With G0W0@r2SCAN, with spin-orbit coupling where it matters, averaged at 300 K, over all directions, we obtain for hafnon (hafnium orthosilicate) a direction-averaged hole mass from G0W0 of 2.40 m_0.
With r2SCAN, we obtain for SrYPd [No. 14] a density of 5.17 g/cc, an energy above the convex hull of competing phases of 126 meV/atom, a crystal binding energy relative to isolated atoms of 3.83 eV atom⁻¹ and a density of states at the Fermi energy of 0.69 per eV per atom.
With r2SCAN+U+rVV10, we obtain for CsTlMnCl4 [No. 11] a density of 4.14 g/cc and an energy above the convex hull of competing phases of 54 meV/atom.
With r2SCANh, we obtain for La3FeO6 [Cmc21] a formation energy per atom of -3.29 eV atom⁻¹.
Calculations on wurtz-stannite Cu2CdSiS4 with Boltzmann equation in r2SCAN yield a fraction of the phonon thermal conductivity carried by interband tunneling at 300 K (r2SCAN BTE) of 3.47 %, a max/min LTC anisotropy at 300 K (DFT-r2SCAN + BTE) of 1.32, a lattice thermal conductivity along the least conductive direction at 300 K (BTE, r2SCAN) of 3.22 W m⁻¹ K⁻¹, an average phonon linewidth-to-frequency ratio at 300 K from the Boltzmann transport equation with r2SCAN of 2.98 % and a r²SCAN-calculated mean κph at 300 K of 3.91 W m⁻¹ K⁻¹.
With r2SCAN, we obtain for Cu2InAlS4 [No. 82] a highest principal lattice thermal conductivity (LTC) at 300 K from an r2SCAN phonon BTE calculation of 6.49 W m⁻¹ K⁻¹.
Calculations on sodium aluminium hydride [No. 88] with r2SCAN yield a κL along a at 300 K (BTE, r2SCAN) of 3.10 W m⁻¹ K⁻¹, a κ_lat,b (300 K, BTE, r2SCAN) of 3.10 W m⁻¹ K⁻¹, a c-axis lattice thermal conductivity at 300 K from the Boltzmann transport equation with r2SCAN of 2.48 W m⁻¹ K⁻¹, a Λ50 at 300 K (phonon BTE, r2SCAN) of 6.7 nm, a κL (avg., isotopically pure, 300 K, r2SCAN-BTE) of 2.90 W m⁻¹ K⁻¹ and a proportion of heat-carrying phonon scattering due to four-phonon interactions in an r2SCAN BTE calculation at 300 K of 20.0 %.
Calculations on Co2CuGe2 [Pmma] with r2SCAN yield a ρλ product of 11.7 10⁻¹⁶ Ω m², a minimum ρλ over the transport axes of 6.5 10⁻¹⁶ Ω m², a worst-axis ρλ product of 28.0 10⁻¹⁶ Ω m² and a spin polarization P of the electric current (P < 0 for minority spin) of 5 %.
Calculations on Mg2NiTa2O8 [C2/m] (temperature: 300, grain: 50, mass of: Ta, mass: 45.0) with Boltzmann equation in r2SCAN, with Ta's mass set to 45 (remark: without scattering by spins) yield an orientation-averaged phonon thermal conductivity at 300 K from the Boltzmann transport equation using r²SCAN and a modified mass for one element of 10.08 W m⁻¹ K⁻¹, a largest principal value of the r2SCAN BTE lattice thermal conductivity tensor at 300 K with the mass of one element artificially altered of 14.18 W m⁻¹ K⁻¹, a κ_lat along the lowest-conductivity axis (T = 300 K, BTE, r²SCAN, mass of one atomic species changed) of 5.48 W m⁻¹ K⁻¹, a lattice thermal conductivity anisotropy κ_max/κ_min at 300 K with one element's mass changed (BTE, r2SCAN) of 2.59, a r2SCAN BTE isotope-pure κph at T = 300 K, averaged over directions, with one element assigned a different mass of 10.17 W m⁻¹ K⁻¹ and a r2SCAN phonon thermal conductivity in the a direction at 300 K from Boltzmann transport theory with one element's mass artificially altered of 6.54 W m⁻¹ K⁻¹.
In experiments on Fe2TiO5 (Cmcm), the density is 4.4 g/cm³ (pseudobrookite). Calculations on pseudobrookite iron(III) titanate with r2SCAN yield a density of 4.39 g/cc, an energy above the convex hull of competing phases of 36 meV/atom and a crystal binding energy relative to isolated atoms of 5.78 eV atom⁻¹.
Calculations on CuPt2Se4 [Fd-3m] with r2SCAN+rVV10 yield a shear modulus of 28 GPa and a modulus of elasticity in tension of 78 GPa.
As measured, Cd0.2Zn0.8Se (alloy, zincblende, F-43m) has a band gap of 2.37 eV (film, 300 K, spectroscopic ellipsometry). With G0W0 with spin-orbit coupling, we obtain for CdZn4Se5 [I-4m2] a theoretical energy gap of 2.27 eV.
Calculations on Y2BiO2 [No. 139] with r2SCAN yield a volume of 20.2 Å³/atom.
Calculations on aluminium arsenite [No. 148] with PBE0 (remark: without LO-TO splitting) yield a highest Γ-point phonon frequency of 827 1/cm.
Calculations on Fe2BiO [No. 141] with r2SCAN yield a volume of 17.7 Å³/atom.
Calculations on a (3 1 -2) slab of Ti5Ru [No. 12] with r2SCAN yield a surface energy γ of 2.16 J/m^2.